When ordered Ge₀.₁Si₀.₉ (R3m, no. 160) is calculated with Tersoff (force field), the volume per atom is 20.3 Å^3/atom. We ran SevenNet-l3i5 (machine-learned potential) on rock-salt YS and found that its vL (polycrystal) is 5.352 km/s, its transverse wave speed cT in a polycrystalline solid is 2.511 km/s and its θD^el is 303.7 K. In experiments on it, the longitudinal speed of sound is 5.79 km/s (from the elastic constants, on a single crystal), the transverse speed of sound is 3181 m/s (NaCl type, polycrystal) and the Debye temperature is 358 K (single crystal, calorimetric, low-temperature specific heat).